First-principles data

We ran r²SCAN+rVV10 on cubic LaMn7O12 and found that its mean density of states in a window of roughly ±0.4 eV centred on EF is 0.155 states/eV per atom, its spin polarization near the Fermi level is 99.85 % and its maximum site-projected spin moment is 3.599 μB. Experimentally, LaMn7O12 (monoclinic quadruple perovskite I2/m, C2/m) has an ordered moment of 3.86 μB (for Mn, 1.5 K, neutron powder diffraction).
We ran r²SCAN+D3(BJ) on Ti10Zn8AlGa (No. 139) and found that its mean density of states in a window of roughly ±0.4 eV centred on EF is 0.898 states/eV per atom.
When neutral V_Sn (site 1 of 2) in CrSn4Se8 (No. 166) (periodic cell with 26 atoms) is calculated with PBEsol, the mean density of states in a window of roughly ±0.4 eV centred on EF is 0.300 states/eV per atom, the spin polarization near the Fermi level is 20.82 %, the total spin moment ms of the cell is 5.782 μB and the maximum site-projected spin moment is 2.651 μB.
We ran PBEsol on Ag_Cu in Fr2CuF6 (No. 225) (1/4 substitution) and found that its mean density of states in a window of roughly ±0.4 eV centred on EF is 0.368 states/eV per atom, its spin polarization near the Fermi level is 64.72 %, its total spin moment ms of the cell is 4 μB and its maximum site-projected spin moment is 0.574 μB.
When Nb3Se4 (No. 176) is calculated with LDA, the mean density of states in a window of roughly ±0.4 eV centred on EF is 0.471 states/eV per atom.
When neutral Xe_i in Mg2TiGa (No. 123) (periodic cell with 32 atoms) is calculated with PBEsol, the mean density of states in a window of roughly ±0.4 eV centred on EF is 0.602 states/eV per atom.
When Pt5Cu (No. 123) is calculated with r2SCAN, the mean density of states in a window of roughly ±0.4 eV centred on EF is 1.282 states/eV per atom.
When Pb_Sn in Sr3Ru4Sn4 (No. 217) (x_Pb = 12.5%) is calculated with r²SCAN+rVV10, the mean density of states in a window of roughly ±0.4 eV centred on EF is 0.647 states/eV per atom.